Q: What does r2SCAN+U+rVV10 give for CsBiCrCl6 (C2)?
A: The magnetic moment per atom is 0.44 μB/atom.

Task: estimate the r2SCAN+U result for rhombohedral NiRa$_{2}$Te$_{3}$O$_{12}$ (R-3m).
Answer: magnetic moment per atom 0.00 μB/atom

Task: estimate the DFT-r2SCAN result for monoclinic Ir$_{3}$NiGe$_{4}$ (Pm).
Answer: volume 15.1 A^3/atom

Q: What does DFT-r2SCAN give for tetragonal AuNb$_{3}$Ta$_{2}$ (P4/mmm)?
A: The G is 44.3 GPa, the Young's modulus of elasticity is 123 GPa, the Poisson ratio is 0.39, the crystallographic density D$_{x}$ is 12.9 g/cm³, the bulk modulus under hydrostatic loading is 191 GPa and the elastic anisotropy index Aᵁ is 0.12.

Q: What does r2SCAN+U give for monoclinic CoNaH$_{2}$BP$_{2}$O$_{9}$ (P2$_{1}$/c)?
A: The minimum hydrogen–oxygen bond distance d$_{min}$ is 0.97 Å, the minimum boron–oxygen bond distance d$_{min}$ is 1.45 Å, the minimum phosphorus–oxygen bond distance d$_{min}$ is 1.49 Å, the minimum cobalt–oxygen bond distance d$_{min}$ is 2.01 Å and the minimum sodium–oxygen bond distance d$_{min}$ is 2.31 Å.

Task: estimate the DFT-r2SCAN result for SrAgScF6 (P-31c).
Answer: E$_{hull}$ 60 meV atom⁻¹, atomisation energy per atom 5.08 eV per atom and crystallographic density D$_{x}$ 4.00 g/cm³

Task: estimate the DFT-r2SCAN result for monoclinic NpThNa$_{2}$N$_{4}$ (P2/m).
Answer: 6d-projected electron count per Th site in the occupied bands 1.8, DOS-weighted average of E − E$_{VBM}$ over occupied Th 6d states -2.68 eV, 5f-projected electron count per Th site in the occupied bands 0.7, DOS-weighted average of E − E$_{VBM}$ over occupied Th 5f states -1.60 eV, 6d-projected electron count per Np site in the occupied bands 1.9 and DOS-weighted average of E − E$_{VBM}$ over occupied Np 6d states -2.83 eV

Task: estimate the DFT-r2SCAN result for monoclinic SnIn$_{2}$K$_{2}$O$_{6}$ (C2/m).
Answer: 5s-projected electron count per Sn site in the occupied bands 0.7, DOS-weighted average of E − E$_{VBM}$ over occupied Sn 5s states -5.53 eV, 5p-projected electron count per Sn site in the occupied bands 0.9, DOS-weighted average of E − E$_{VBM}$ over occupied Sn 5p states -2.97 eV, 2p-projected electron count per O site in the occupied bands 5.0 and DOS-weighted average of E − E$_{VBM}$ over occupied O 2p states -1.58 eV

Task: estimate the r2SCAN+rVV10 result for YIn2Bi (P4/mmm).
Answer: real permittivity ε′ at 633 nm -15 and optical dielectric constant (imaginary part, 633 nm) 22

Task: estimate the DFT-r2SCAN result for ZrTa2Ga (Cmcm).
Answer: average Bader charge of Zr 1.31 e, average Bader charge of Ta 0.08 e and average Bader charge of Ga -1.48 e

Task: estimate the DFT-r2SCAN result for PdAu (P2/m).
Answer: electronic density of states at the Fermi level N(E$_{F}$) 0.60 per eV per atom

Q: What does DFT-r2SCAN give for BaY6Si3B6O24F2 (P3m1)?
A: The electron DOS effective mass is 1.0 mₑ, the effective density of states for electrons at T = 300 K is 2.6e+19 cm⁻³, the energy of the next conduction band above the lowest one is 0.29 eV, the effective hole mass is 15 mₑ, the density-of-states mass m$_{d}$* for holes is 24 mₑ and the effective density of states for holes at T = 300 K is 3e+21 cm⁻³.

Task: estimate the DFT-r2SCAN result for Rh2Pt8Sn (C2/m).
Answer: 4d-projected electron count per Rh site in the occupied bands 8.2, centroid of the occupied Rh 4d PDOS (E$_{F}$ = 0) -2.65 eV, 5d-projected electron count per Pt site in the occupied bands 9.0, centroid of the occupied Pt 5d PDOS (E$_{F}$ = 0) -3.47 eV, 5s-projected electron count per Sn site in the occupied bands 1.3 and centroid of the occupied Sn 5s PDOS (E$_{F}$ = 0) -8.98 eV

Task: estimate the DFT-r2SCAN result for Hf3TaAl2C2 (P3m1).
Answer: G 119 GPa, Young's modulus of elasticity 286 GPa, Poisson ratio 0.20, crystallographic density D$_{x}$ 10.4 g/cm³, bulk modulus under hydrostatic loading 159 GPa and elastic anisotropy index Aᵁ 0.07

Q: What does r2SCAN shifted to the HSE06 gap give for orthorhombic Cu$_{2}$NdSr$_{2}$TlO$_{7}$ (Pmm2) (remark: 4f levels left out)?
A: The calculated absorption edge offset above E$_{g}$ is 0.69 eV, the direct absorption onset at α = 10 μm⁻¹ is 3.24 eV, the α$_{dir}$(589 nm) is 0.00 per μm and the η$_{max}$ of an ideal 0.5 μm thick solar cell (direct transitions only) is 3.5 %.

Q: What does DFT-r2SCAN give for rhombohedral Ir$_{8}$YSr$_{3}$ (R3m)?
A: The volume is 18.7 A^3/atom.

Task: estimate the DFT-r2SCAN result for Mn5Ge3 (C2/c).
Answer: magnetic moment per atom 2.10 μB/atom
Experiment gives MnGe0.6 (alloy, P63/mcm) a saturation moment per atom of 1.762 μB (2 K, magnetization isotherm).

Task: estimate the DFT-r2SCAN result for monoclinic CdAg$_{2}$Tl$_{2}$F$_{6}$ (C2/m).
Answer: volume 18.0 A^3/atom

Q: What does DFT-r2SCAN give for monoclinic Ga$_{5}$Ag$_{13}$ (Pm)?
A: The ρ × λ (worst axis) is 16.8 ×10⁻¹⁶ Ω m².

Q: What does r2SCAN+rVV10 shifted to the HSE06 gap give for orthorhombic gold(I) iodide (Cmme)?
A: The calculated absorption edge offset above E$_{g}$ is 1.16 eV, the direct absorption onset at α = 10 μm⁻¹ is 3.29 eV, the α$_{dir}$(589 nm) is 0.00 per μm and the η$_{max}$ of an ideal 0.5 μm thick solar cell (direct transitions only) is 2.6 %.

Task: estimate the r2SCAN+rVV10 result for monoclinic C$_{2}$H$_{3}$CuN$_{4}$ (P2$_{1}$/c).
Answer: slope of E$_{g}$ versus pressure -86.4 meV/GPa, calculated hydrostatic deformation potential of the gap (dE_g/dlnV) 2.26 eV, calculated dE_g^dir/d ln V 1.64 eV and bulk modulus under hydrostatic loading 26.1 GPa

Task: estimate the r2SCAN+rVV10 result for monoclinic ordered La$_{2}$BiSb$_{0.5}$P$_{0.5}$ (P2/m).
Answer: P 3p PDOS at E$_{F}$ (states/eV/P atom) 0.042

Task: estimate the DFT-r2SCAN result for Sr3Pd8Bi (R3m).
Answer: absorption cross section per unit volume of a small sphere in water from 400 to 700 nm 17 μm²/μm³ and absorption cross section per unit volume of a small sphere in water from 700 to 1350 nm 5.6 μm²/μm³

Q: What does DFT-r2SCAN give for VW (Imma)?
A: The ε$_{2}$ at 0.5 eV excluding the intraband (Drude) term is 81, the ε$_{2}$ at 0.75 eV excluding the intraband (Drude) term is 51, the ε$_{2}$ at 1 eV excluding the intraband (Drude) term is 36, the ε$_{2}$ at 1.25 eV excluding the intraband (Drude) term is 30, the ε$_{2}$ at 1.5 eV excluding the intraband (Drude) term is 28 and the ε$_{2}$ at 2 eV excluding the intraband (Drude) term is 24.

Q: What does r2SCAN shifted to the HSE06 gap give for monoclinic Dy$_{2}$TbLi$_{3}$Se$_{6}$ (C2/m)?
A: The n(0) is 2.47, the optical permittivity ε$_{opt}$ is 6.12, the refractive index at a wavelength of 589 nm is 2.65, the optical anisotropy Δn in the long-wavelength limit is 0.110, the birefringence (λ = 589 nm) is 0.150 and the direct absorption onset at α = 1 μm⁻¹ is 3.47 eV.

Task: estimate the DFT-r2SCAN result for monoclinic Ti$_{3}$O$_{3}$N$_{2}$ (Cm).
Answer: energy separation between the two highest valence bands 0.05 eV

Task: estimate the DFT-r2SCAN result for tetragonal Al$_{2}$ScLa (P4/mmm).
Answer: E$_{form}$ -0.42 eV per atom

Task: estimate the DFT-r2SCAN result for AgAl7 (R-3m).
Answer: width of the photon-energy range with hyperbolic dispersion 0.00 eV and mean imaginary dielectric constant ε₂ due to interband transitions at wavelengths of 800 to 2500 nm 101

Task: estimate the DFT-r2SCAN result for MgRh3Ga2 (P6/mmm).
Answer: E$_{form}$ -0.39 eV per atom

Task: estimate the DFT-r2SCAN result for MgMn4GaC2 (P-6m2).
Answer: G 87.9 GPa, Young's modulus of elasticity 214 GPa, Poisson ratio 0.22, crystallographic density D$_{x}$ 5.80 g/cm³, bulk modulus under hydrostatic loading 127 GPa and elastic anisotropy index Aᵁ 0.11

Q: What does r2SCAN+rVV10 give for triclinic CuBrCl$_{3}$ (P-1)?
A: The ε$_{2}$ at 0.5 eV excluding the intraband (Drude) term is 29, the ε$_{2}$ at 0.75 eV excluding the intraband (Drude) term is 18, the ε$_{2}$ at 1 eV excluding the intraband (Drude) term is 6.6, the ε$_{2}$ at 1.25 eV excluding the intraband (Drude) term is 7.7, the ε$_{2}$ at 1.5 eV excluding the intraband (Drude) term is 5.7 and the ε$_{2}$ at 2 eV excluding the intraband (Drude) term is 3.9.

Task: estimate the DFT-r2SCAN result for Ti6In2P (P-62m).
Answer: avg. Bader vol. (Ti) 13.5 Å3, avg. Bader vol. (In) 28.0 Å3 and avg. Bader vol. (P) 21.5 Å3